Computed values

tetragonal InK4IBr4 (#87) by GGA-PBEsol → energy of formation -1.57 eV/atom
marcasite-type nickel diselenide (#58) by WC → density of states within about 0.2 eV of the Fermi level 0.600 states/eV per atom
monoclinic MoP2 (molybdenum diphosphide) (#12), at 6 GPa by LDA → volume 13.8 Å³/atom
tetragonal GaAuHf4 (#97) by AM05 → energy of formation -0.38 eV/atom
tetragonal LaNaGeO4 (#129), on the lattice of NaLaHfO4 by r²SCAN → mean distance from the Ge site to its 5 nearest neighbours 1.957 Å
rhombohedral Be2KBO3F2 (#155) by rMS-RPBEl (remark: doubtful: it relaxed to a cell whose proportions differ from the given one's by over 8%) → volume 13.0 Å³/atom; vs measured: volume = 11.78 Å³/atom (diffraction)
stibnite Sb2S3 (Pnma), +1.5% biaxial strain in the (001) plane by rVV10 → lowest optical phonon at the zone centre (negative if imaginary) 14.47 cm⁻¹
trigonal Y3Sb2Te (#164) by GGA-PBEsol → elastic constant C33 95.36 GPa, elastic constant C44 57.16 GPa, Drude plasma energy (mean over directions) 3.847 eV, Drude plasma energy (in the basal plane) 3.976 eV, Drude plasma energy (along c) 3.574 eV, resistivity times mean free path, ρλ (mean over directions) 24.89 10⁻¹⁶ Ω m²
cubic GaAuLaCa (#216) by HSE06 (remark: without LO-TO splitting) → top optical phonon 173 cm-1
rhombohedral Ag3Li3Sb2O8 (#146) by AM05 → volume 13.4 Å³/atom
rhombohedral NiZrSi4 (#166) by r2SCAN+rVV10 (remark: doubtful: the average over energy may be far from the value at the Fermi level itself, and can even change the other way) → density of states within about 0.2 eV of the Fermi level 0.258 states/eV per atom
monoclinic ScLuCCl2 (#10) by HSEsol+SOC (remark: doubtful: it includes the strain energy of another functional's geometry) → energy of mixing from Lu2CCl2 and Sc2CCl2 in the R-3m structure 11.93 meV/atom
monoclinic ZrRb2Cl2Br4 (#12) by HSE06 → calculated band gap 4.05 eV
monoclinic In2Cu2S3Te (#5), +3.6% shear strain between [100] and [010] by GGA-PBEsol → energy relative to the unstrained cell 3.078 meV/atom, shear stress 1.216 GPa
rhombohedral TlCs3F4 (#160), +1% biaxial strain in the (0001) plane by optB88-vdW → energy relative to the unstrained cell 0.476 meV/atom, mean in-plane stress, positive in tension 0.319 GPa
NaCl-type gallium(II) telluride, +2.25% shear strain between [001] and [110] by GGA-PBEsol → lowest optical phonon at the zone centre (negative if imaginary) 86.39 cm⁻¹
Mg3Pt6Co2Ni (C2/m) by r²SCAN → energy of formation -0.49 eV/atom
Ag2GeS3 (Cmc21) by vdW-DF3-opt2 → calculated smallest direct gap 0.512 eV; vs measured: smallest direct gap = 2.13 eV (powder, UV-vis diffuse reflectance)
In2GaAlN4 (R3m) by SevenNet-l3i5 (machine-learned potential) → volume 13.6 Å³/atom
tetragonal PdBi2 by LAK → volume 28.0 Å³/atom; vs measured: volume = 24.46 Å³/atom (diffraction)
ZnAlAsS (R3m), -2.4% biaxial strain in the (0001) plane by r²SCAN → volume 20.5 Å³/atom
TiVCo2Bi2 (P-4m2) by PET-OMat-S (machine-learned potential) → elastic constant C44 37.87 GPa, Poisson's ratio (Hill average) 0.321, longitudinal speed of sound in a polycrystal 4.386 km/s, transverse speed of sound in a polycrystal 2.251 km/s, elastic Debye temperature 286.2 K
tetragonal CuTiGeSi (#129) by HSEsol → lowest optical phonon at the zone centre (negative if imaginary) 104.9 cm⁻¹
CGe2Pb3Si2 (Cm) by HISS → density of states within about 0.4 eV of the Fermi level 0.039 states/eV per atom, energy of mixing from CGe2Si5 and CGe2Pb5 in the I-42m structure 146.7 meV/atom